r2SCAN+D3 gives beta-dipotassium sulfate (remark: the highest of several in any direction) a longitudinal optical phonon frequency at the Γ point of 1194 cm-1. In the lab, V2O3 (R-3c) shows a Debye temperature of 580 K. HSE06+D3 gives corundum-type divanadium trioxide (R-3c, rhombohedral) a Debye temperature of 688 K. PET-OMATPES (a learned potential that was trained on r2SCAN), at its own relaxed structure and not DFT's predicts that CeIr2 (Fd-3m, cubic) has a formation enthalpy of -0.85 eV per atom. PBE+D3 predicts that RbCuZrS3 (Cmcm) has a volume of 21.9 Å^3/atom. DFT (LDA) gives Ca2AlTaO6 (P21/c) a volume of 10.7 Å^3/atom. Experiment gives Cu3LiS4Ti (P-43m) a = 5.506 Å (single crystal, 293 K, single-crystal X-ray diffraction). PBE0 predicts that Cu3LiS4Ti (P-43m, cubic) has a unit-cell parameter a of 5.517 Å. r2SCAN0 gives α-PtTi a spin magnetic moment μS on the titanium atom of 0.47 Bohr magnetons. Experimentally, Bi2Se3 (R-3m) has a bulk modulus of 32.9 GPa (powder, equation-of-state fit). vdW-DF2, Reuss's bound, as under hydrostatic pressure predicts that alpha-dibismuth triselenide has a bulk modulus B0 of 23 GPa. As measured, Ge3Lu5 (P63/mcm) has a = 8.24, c = 6.17 Å (hexagonal). DFT-r2SCAN gives Ge3Lu5 (P6_3/mcm, hexagonal) a unit-cell parameter a of 8.240 Å and a c of 6.187 Å. When HoVO4 (I41/amd) is measured, the volume is 13.30 Å³/atom (diffraction). B3LYP gives zircon-type holmium vanadate a volume of 13.4 Å^3/atom. vdW-DF3-opt2 gives cubic Heusler GaMnNi2 a volume of 11.9 Å^3/atom. Measurements on CrO2 (P42/mnm) find a volume of 9.50 Å³/atom (diffraction). LAK gives rutile-type chromium(IV) oxide a volume of 9.7 Å^3/atom.